First-principles data

Mg3GeTe4 (I-42m) was studied in WC, where its volume equals 34 Å³/atom. Within r²SCAN, Co2HfGe2 (I4/mmm) is found to have a volume of 14 Å³/atom. Zr2N2O (I4/mmm) was studied in vdW-DF3-opt1, where its volume equals 18 Å³/atom. TiSi5Mo2Ru4 (I4/mmm) was studied in r²SCAN+SOC, where its volume equals 13 Å³/atom. When unstrained AuMg (Pm-3m) is measured, the volume is 17.31 Å³/atom (diffraction). Within r²SCAN+SOC, B2 AuMg (+0.75% biaxial strain in the (001) plane) is found to have a volume of 17 Å³/atom. LiTaIrAl (F-43m) was studied in GGA-PBEsol, where its volume equals 14 Å³/atom. Within SevenNet-l3i5+D3(BJ) (machine-learned potential), Hg3GeSe4 (C2) is found to have a volume of 27 Å³/atom. Within PET-OMat-S (machine-learned potential), V3Mo5 (P4/mmm) is found to have a volume of 15 Å³/atom. Within GGA-PBEsol, Lu4N2O3 (C2/m) is found to have a volume of 14 Å³/atom. Within r²SCAN+rVV10, Mo2SSe3 (C2/m) is found to have a volume of 20 Å³/atom. CsBH4 (cesium borohydride) (F-43m) was studied in r²SCAN, where its volume equals 16 Å³/atom. Mg3Sc3Zn2Al (P-62m) was studied in SCAN, where its volume equals 20 Å³/atom. Within LDA, TeAsBr (P3m1) is found to have a volume of 27 Å³/atom. In experiments on unstrained MgTe (P63mc), the volume is 32.42 Å³/atom (diffraction). wurtzite magnesium telluride (-2% uniaxial strain along [11-20]) was studied in r²SCAN, where its volume equals 34 Å³/atom. When unstrained Si (Ia-3) is measured, the volume is 18.26 Å³/atom (diffraction). silicon-III (-0.5% biaxial strain in the (111) plane) was studied in GGA-PBEsol, where its volume equals 18 Å³/atom. Experimentally, unstrained LaAlO3 (R-3c) has a volume of 10.85 Å³/atom (diffraction). Within MACE-MPA-0 (machine-learned potential), rhombohedral perovskite lanthanum aluminate (-3% biaxial strain in the (0001) plane) is found to have a volume of 11 Å³/atom. Within LDA, HfTiSi (P-62m) is found to have a volume of 16 Å³/atom. CdCuSi (F-43m) was studied in SCAN+rVV10, where its volume equals 17 Å³/atom. Within HSE06, Sr2Ag4AlPbGe2 (C2) is found to have a volume of 23 Å³/atom. Within GGA-PBEsol, Al4PAs2Sb (I-42m) is found to have a volume of 24 Å³/atom. Within GGA-PBEsol, TiTaCo2Si2 (Amm2) is found to have a volume of 13 Å³/atom. AgIn2PSe2 (I-4m2) (+1% biaxial strain in the (001) plane) was studied in optPBE-vdW, where its volume equals 29 Å³/atom. Within AM05, Hf6Al3CN2 (C2/m) is found to have a volume of 16 Å³/atom. Co4NiPtGa6 (I4/mmm) (at 5 GPa) was studied in GGA-PBEsol, where its volume equals 12 Å³/atom. Within r²SCAN, ZrSe2 (zirconium diselenide) (P2_1/m) is found to have a volume of 24 Å³/atom. Within HSE06, Ta4TiN5 (P-6m2) is found to have a volume of 10 Å³/atom. Within r²SCAN, Cu2ZnSnS2Te2 (Fmm2) is found to have a volume of 24 Å³/atom. Lu2S2Se (Immm) was studied in GGA-PBEsol, where its volume equals 25 Å³/atom. As measured, unstrained ScB2 (P6/mmm) has a volume of 10.08 Å³/atom (diffraction). Within GGA-PBEsol, AlB2-type scandium diboride (-0.8% biaxial strain in the (0001) plane) is found to have a volume of 10 Å³/atom. ScInAl2N4 (C2/m) (at 4 GPa) was studied in GGA-PBEsol, where its volume equals 10 Å³/atom. Within r²SCAN, Ga5N3As2 (R3m) (at 5 GPa) is found to have a volume of 15 Å³/atom. Al4NP2Sb (P-4m2) (+1.6% biaxial strain in the (110) plane) was studied in r²SCAN+SOC, where its volume equals 19 Å³/atom.